Simulation summary

At the GGA-PBE level, Nb6CrAs4 (space group C2/m) shows a maximum atom-resolved spin moment of 2.550 μB.

At the HSE level, B8 FeO (space group P63/mmc) shows a maximum atom-resolved spin moment of 3.452 μB. Measurements on FeO (Fm-3m) find an ordered moment of 4.03 μB (for Fe, for the composition Fe₀.₉₉O, at 8 K, by neutron diffraction, on a powder).

According to r²SCAN, the rubidium potassium iron oxide Rb2KFe2O4 (space group Cmcm, #63) has a maximum atom-resolved spin moment of 3.590 μB.

According to PBE+U, MnLi$_{2}$P$_{2}$O$_{8}$ (space group C2/c) has a maximum atom-resolved spin moment of 3.180 μB.

According to GGA-PBE, CrCoSi6P6 (space group P21) has a maximum atom-resolved spin moment of 2.560 μB.

According to PBE+U, CrInSr$_{2}$O$_{5}$ (space group Ima2) has a maximum atom-resolved spin moment of 2.890 μB.

According to GGA-PBE, AuAlCr4S8 (space group F-43m) (spins alternating (001) planes) has a maximum atom-resolved spin moment of 2.767 μB and an energy relative to the FM-initialized state of 29.59 meV per Cr atom.

At the HSE level, Mn$_{2}$HgCdS$_{4}$ (space group P3m1) (fixed CdHgZn$_{2}$S$_{4}$ cell) shows a maximum atom-resolved spin moment of 4.288 μB.

At the MS2 level, an atomically thin sheet of vanadium(IV) sulfide shows a maximum atom-resolved spin moment of 0.879 μB.

At the DFT-LDA level, MnZnTe2 (space group Cm) (+1.5% biaxial strain in the (010) plane) shows a maximum atom-resolved spin moment of 4.598 μB.

According to PBEsol0, Sr$_{2}$GeMnO$_{6}$ (space group P$\bar{3}$m1) (at a pressure of 6 GPa) (remark: not the ground state) has a maximum atom-resolved spin moment of 2.576 μB.

According to r2SCAN+rVV10, nickel hexathiohypodiphosphate (space group C2/m) has a maximum atom-resolved spin moment of 1.411 μB. When it is measured, the ordered moment is 1.05 μB (monoclinic layered honeycomb, for Ni, quoted from earlier experiment).

According to r²SCAN, CsFeMo2O8 (space group P-3m1) has a maximum atom-resolved spin moment of 4.180 μB.

At the DFT-LDA level, thallium manganese trifluoride (space group Pm$\bar{3}$m) (uniaxial strain ε = +0.75% along [001]) shows a maximum atom-resolved spin moment of 4.766 μB. In the lab, unstrained TlMnF3 (Pm-3m) shows an ordered moment of 4.9 μB (for Mn, neutron powder diffraction).

According to r²SCAN, V$_{6}$SrBa$_{2}$O$_{18}$ (space group C222) has a maximum atom-resolved spin moment of 0.000 μB.

According to r²SCAN, Mn$_{2}$InCsF$_{10}$ (space group Pmma) has a maximum atom-resolved spin moment of 3.880 μB.

According to SCAN, beta-Mn2V2O7 (space group C2/m) (-2.4% uniaxial strain along [010]) has a maximum atom-resolved spin moment of 4.337 μB. In the lab, unstrained Mn2V2O7 (alpha, triclinic, P-1) shows an ordered moment of 5.19 μB (single crystal, for Mn, 4 K, single-crystal neutron diffraction refinement).

At the GGA-PBE level, Fe$_{4}$O$_{3}$F$_{5}$ (space group Amm2) (uniaxial strain ε = -1.5% along [010]) shows a maximum atom-resolved spin moment of 3.540 μB, a ΔE vs. the undeformed cell of 1.524 meV atom⁻¹ and a σ (uniaxial, tension positive) of -2.495 GPa.

At the r²SCAN level, CsRb2Cr2F9 (space group P63/mmc) shows a maximum atom-resolved spin moment of 2.840 μB.

At the r²SCAN level, Mn$_{3}$NaO$_{6}$F (space group R$\bar{3}$) shows a maximum atom-resolved spin moment of 2.970 μB.

According to GGA-PBE, Nb3Ni20B6 (space group Fm-3m) has a maximum atom-resolved spin moment of 0.000 μB.

According to GGA-PBEsol, Ba2CoSe2O6Cl2 (space group Pnnm) (-0.5% uniaxial strain along [010]) has a maximum atom-resolved spin moment of 2.541 μB, a ΔE vs. the undeformed cell of 0.064 meV atom⁻¹ and a σ (uniaxial, tension positive) of -0.157 GPa.

At the GGA-PBE level, Rh$_{8}$Mn$_{5}$C$_{4}$ (space group Amm2) shows a maximum atom-resolved spin moment of 3.850 μB.

According to PBE0, CrMgK$_{2}$F$_{6}$ (space group I4/mmm) (at a pressure of 2.5 GPa) has a maximum atom-resolved spin moment of 3.756 μB.